Computed values

When HfTiMo2 [P2/m] (pressure: 3 GPa) is calculated with PBEsol, the atomic volume is 16.3 A^3/atom.
When SrPbTi2O6 [P4/mmm] (at 12 GPa) is calculated with r²SCAN, the atomic volume is 11.4 A^3/atom.
When PbTiO3 (P4mm) at ambient pressure is measured, the volume is 12.68 Å³/atom (298 K, diffraction). When cubic PbTiO3 (pressure: 12 GPa) is calculated with WC, the atomic volume is 11.4 A^3/atom.
When W2MoCrC4 [Pmm2] (Pmm2 site ordering, fraction of unlike pairs = 44%) is calculated with r²SCAN, the atomic volume is 10.0 A^3/atom.
Measurements on Cr (Im-3m) find a volume of 11.99 Å³/atom (diffraction). We ran r²SCAN on Cr [Im-3m] and found that its atomic volume is 11.2 A^3/atom.
We ran LDA on Ga2PSb [P-4m2] and found that its atomic volume is 23.6 A^3/atom.
We ran PBEsol on WGeSi [I4mm] (under biaxial strain of +3% in the (001) plane) and found that its atomic volume is 14.9 A^3/atom.
When ZrAl5C6 [C2/m] is calculated with PW91, the atomic volume is 10.6 A^3/atom.
When Hf2Zr3N5 [R-3m] (+3% biaxial strain in the (0001) plane) is calculated with PBE, the atomic volume is 12.4 A^3/atom.
When K2SeBr6 (Fm-3m) is measured, the volume is 30.91 Å³/atom (diffraction). We ran revPBE on cubic K2SeBr6 [Fm-3m] and found that its atomic volume is 37.4 A^3/atom.
In the lab, ZnS (16-layer polytype, P63mc) shows a volume of 19.78 Å³/atom (diffraction). When B1 ZnS is calculated with r²SCAN, the atomic volume is 16.2 A^3/atom.
Measurements on PtSe2 (P-3m1) find a volume of 20.18 Å³/atom (diffraction). When 1T-PtSe2 is calculated with LDA, the atomic volume is 19.5 A^3/atom.